Simulation summary

Formula, Symmetry, System, lab value, Method, Remark, Result
SnCdPb₂Te₄, P4mm, "(110) surface, film thickness 15.8 Å", -, HSE06, doubtful: it includes the strain energy of another functional's geometry, γ_surf 0.1 J/m²
Pt₂Sn₂S₅Se₃, P3m1, "gallium atom occupying a platinum lattice site (next to 6 S), 1 out of 6", -, r²SCAN+D3(BJ), -, lattice parameter along the a axis 3.667 angstrom; average distance from the impurity site to the 6 nearest atoms 2.497 angstrom; volume change per atom -0.535 %
Cu₂Ag₇, R3̄, "neutral vacant silver site (next to 6 Ag and 6 Cu), supercell of 36 atoms, under copper-rich conditions", -, r²SCAN+D3(BJ)-ATM, -, defect formation energy 1.1 eV
In₂CuAsS₂, I4̄m2, -, -, MACE-MPA-0+D3(BJ) (machine-learned potential), -, bulk modulus 66 GPa
AuCu, Pm-3m, "Pt substituting for Au, 1 in 16", -, HSE06, -, DOS within ~0.4 eV of E_F 0.226 states/eV per atom
Sn₅Si, Cmc2₁, -, -, HSE06, doubtful, calculated band-gap energy 0.4 eV
Al₅RhRu₄, P4/m, "(110) surface, film thickness 9.4 Å", -, r²SCAN+SOC, -, DOS within ~0.2 eV of E_F 0.770 states/eV per atom
Ge8Si5C3, Cm, "As substituting for Si (site 1 of 5), 1 in 15", -, HISS, -, DOS within ~0.4 eV of E_F 0.098 states/eV per atom
ZnCoTi₂, P4/mmm, "(110) surface, film thickness 10.6 Å", -, SOGGA, -, DOS within ~0.2 eV of E_F 0.986 states/eV per atom; spin polarisation near the Fermi level 23.20 %; maximum site-projected spin moment 0.923 Bohr magnetons
Li6UO6, R-3m, "(10-11) surface, 15.5 Å film", -, PBEsol, -, IP 4.7 eV
fcc cobalt, -, -, "Co (cubic close-packed (fcc), nanocrystalline, Fm-3m): ordered moment 1.8 μB (film, 21.6 nm, for Co, 300 K, SQUID magnetometry)", PBEsol, -, total magnetization of the cell 44.21 Bohr magnetons; maximum site-projected spin moment 1.682 Bohr magnetons
CaAl2Si2-type Mg₂BaAs₂, -, "(112̄0) surface, film thickness 11.2 Å", -, r²SCAN, -, IP 4.1 eV
In₂ZnPdPt₂Hf₃, Cm, "neutral palladium on the hafnium site (6-fold site), 27-atom simulation cell", -, HISS, doubtful: a label or description may not fit the structure that was computed, DOS within ~0.4 eV of E_F 0.373 states/eV per atom
BaAu3Ge, I4mm, -, -, PET-OMAD-S (machine-learned potential), -, cell volume per atom 23 Å³/atom
Ir₄YSr, F4̄3m, "lanthanum atom occupying a strontium lattice site, 1 out of 4", -, HSE06, -, substitution energy E_sub -1.5 eV
α2-trititanium aluminide, -, "nickel atom occupying a titanium lattice site, 1 out of 18", -, HSE06, doubtful: it includes the strain energy of another functional's geometry, substitution energy E_sub 0.6 eV
GaAl4P2Sb3, Cm, "(010) surface, 4.2 Å film", -, HSE06, -, calculated band-gap energy 2.2 eV
NbHfVC₃, P3m1, "neutral vacant vanadium site, relative to the pure elements, supercell of 24 atoms", -, r²SCAN+SOC, -, defect formation energy 5.9 eV
Au₄LaCa₃, Im3̄m, "neutral calcium self-interstitial, relative to the pure elements, supercell of 32 atoms", -, r²SCAN, -, defect formation energy 2.7 eV
Nb14ZnSn, P4/mmm, "W substituting for Nb (site 1 of 5), 1 in 28", -, r²SCAN, -, substitution energy E_sub -0.2 eV
SnHgCu₂S₄, I4̄2m, "titanium atom occupying a tin lattice site, 1 out of 4", "undoped SnHgCu2S4 (I-42m): band gap 0.83 eV (powder, UV/Vis/NIR diffuse reflectance)", HISS, -, calculated widest DOS gap near the Fermi level E_F 1.744 eV; calculated electronic gap between occupied and empty levels 1.744 eV
BiK₂Rb, P6̄m2, "(112̄0) surface, film thickness 15.4 Å", -, WC, -, calculated band-gap energy 0.0 eV
Sn₂NiRuTa₂, I4̄2d, "(110) surface, film thickness 4.3 Å", -, MACE-MPA-0 (machine-learned potential), -, γ_surf 1.5 J/m²
CaPb2SnTe2S2, P2/m, -, -, mBEEF, doubtful: the cell's symmetry or starting geometry may have kept it from a lower structure, calculated band-gap energy 0.2 eV
MoUB₄, Cmmm, -, -, PBEsol+SOC, doubtful, net magnetic moment μ 0.0 μ_B/atom
GaNiPd, P4/nmm, "iron atom occupying a palladium lattice site, 1 out of 8", -, r²SCAN, -, DOS within ~0.4 eV of E_F 0.549 states/eV per atom; spin polarisation near the Fermi level -15.62 %; total magnetization of the cell 3.858 Bohr magnetons; maximum site-projected spin moment 3.044 Bohr magnetons
Ag₃Y₃Si₂Ge, P6̄2m, "(101̄0) surface, film thickness 18.1 Å", -, HSE06, -, work function Φ 2.7 eV
PbCa₄Te₅, I4/mmm, -, -, PET-MAD-S 1.6 (machine-learned potential), -, cell volume per atom 33 Å³/atom
SnGeSSe, Pmmn, "(100) surface, film thickness 6.0 Å", -, HISS, -, calculated band-gap energy 0.0 eV
ZnPt₉Fe₂, P4/mmm, "neutral platinum on the zinc site, 48-atom simulation cell", -, r²SCAN, doubtful, total magnetization of the cell 38.19 Bohr magnetons
Ni₈Co₄Y, C2/m, -, -, r²SCAN, -, DOS within ~0.4 eV of E_F 0.947 states/eV per atom; spin polarisation near the Fermi level -64.92 %; maximum site-projected spin moment 1.831 Bohr magnetons
ReMo₂TaSe₈, Pmm2, "neutral vacant selenium site (next to 1 Mo and 2 Ta), relative to the pure elements, supercell of 24 atoms", -, rVV10, -, defect formation energy 2.7 eV